Computed values

1. CsGeSbI$_6$ (space group P312, trigonal): LAK volume 51 Å³/atom
2. CoNiSn$_2$ (space group P$\bar{3}$m1, trigonal): DFT-PBEsol density of states within about 0.2 eV of the Fermi level 0.615 states/eV per atom, mean Fermi velocity 5.539 10⁵ m/s, shear modulus (Hill average) 54.84 GPa, Young's modulus (Hill average) 144.8 GPa, elastic constant C11 179.6 GPa, elastic constant C12 117.1 GPa
3. InGa4As2Sb3 (space group Imm2), +2% biaxial strain in the (001) plane: DFT-PBEsol (remark: without LO-TO splitting) highest zone-center phonon frequency 239 cm-1
4. ZrNb$_2$Si$_2$C$_5$ (space group R3m, rhombohedral): hybrid DFT (HSE06) formation energy 0.0 eV/atom
5. ordered Hg$_{0.25}$Cd$_{0.75}$O (space group Pmmm, orthorhombic), ε_[010] = +1.5%, uniaxial: DFT-PBEsol calculated band gap 0.0 eV
6. LuSbO$_4$ (space group P2/c, monoclinic): PET-OMAD-S (machine-learned potential) shear modulus (Hill average) 61.64 GPa, Young's modulus (Hill average) 155.3 GPa, Poisson's ratio (Hill average) 0.260, longitudinal speed of sound in a polycrystal 4.911 km/s, transverse speed of sound in a polycrystal 2.797 km/s, elastic Debye temperature 397.0 K
7. Li$_7$TaO$_6$ (space group R3, rhombohedral), biaxially strained by -2.4% in the (0001) plane: DFT (r2SCAN) strain normal to the (0001) plane 1.683 %
8. HfNb$_2$TaC$_4$ (space group Pmmm, orthorhombic): DFT-PBEsol phonon-limited resistivity at 300 K 21 μΩ cm
9. ordered Mg$_{0.5}$Cd$_{0.5}$Be$_2$Te$_3$ (space group P3, trigonal): DFT (r2SCAN) (remark: doubtful) mean electron effective mass 0.42 m_e
10. La$_3$In$_2$Al (space group P$\bar{3}$m1, trigonal): DFT-PBEsol density of states within about 0.2 eV of the Fermi level 0.540 states/eV per atom, shear modulus (Hill average) 24.19 GPa, Young's modulus (Hill average) 63.22 GPa, elastic constant C11 101.8 GPa, elastic constant C12 36.69 GPa, elastic constant C13 25.08 GPa
11. Al2NP (space group Cm): sX-LDA calculated band gap 0.6 eV
12. ordered Mg$_{0.5}$Zn$_{0.5}$Pt (space group P4/mmm, tetragonal): DFT (LDA) formation energy -0.7 eV/atom
13. CaBi$_2$TiO$_6$ (space group R3, rhombohedral): RPA@r²SCAN formation energy -2.3 eV/atom
14. Al3N2As (space group P3m1), on the lattice of Ga3N2As: r²SCAN-L density of states within about 0.4 eV of the Fermi level 0.097 states/eV per atom
15. IrB (space group I41md): DFT-PBEsol resistivity times mean free path, ρλ (along c) 12.42 10⁻¹⁶ Ω m²
16. ordered KZnAs$_{0.5}$Sb$_{0.5}$ (space group P$\bar{6}$m2, hexagonal): PET-OMat-S (machine-learned potential) volume 30 Å³/atom
17. ZrAg$_2$In$_4$ (space group P4/mmm, tetragonal): DFT (LDA) volume 21 Å³/atom
18. SrLa$_2$Ga$_3$ (space group P4/mmm, tetragonal): PET-OMat-S (machine-learned potential) (remark: without LO-TO splitting) highest zone-center phonon frequency 124 cm-1
19. Zr4AlGa (space group I422): DFT-PBEsol density of states within about 0.2 eV of the Fermi level 1.052 states/eV per atom, shear modulus (Hill average) 48.61 GPa, Young's modulus (Hill average) 127.1 GPa, elastic constant C11 150.0 GPa, elastic constant C12 88.45 GPa, elastic constant C13 91.93 GPa
20. CaZnCl$_4$ (space group I4$_1$/a, tetragonal): DFT (r2SCAN) highest zone-centre vibration of the computed cell 296.0 cm⁻¹
21. Mg$_5$ZnS$_3$Se$_3$ (space group R3, rhombohedral): MACE-MPA-0 (machine-learned potential) elastic constant C44 18.28 GPa, Poisson's ratio (Hill average) 0.335, longitudinal speed of sound in a polycrystal 5.060 km/s, transverse speed of sound in a polycrystal 2.519 km/s, elastic Debye temperature 289.5 K
22. Hf2Ti2Ru (space group R-3m), on the lattice of Ti2Nb2Ru: DFT-PBEsol (remark: without LO-TO splitting) highest zone-center phonon frequency 302 cm-1
23. Li$_2$GeO$_3$ (lithium metagermanate) (space group Cc, monoclinic): DFT-PBEsol calculated smallest direct gap 3.516 eV; vs observed: Li2GeO3 (Cmc21): optical gap 6.0 eV
24. Rb$_2$NaAgTiS$_4$ (space group C222, orthorhombic), in the Rb$_2$NaAgTiSe$_4$ lattice: hybrid DFT (HSE06) calculated band gap 2.9 eV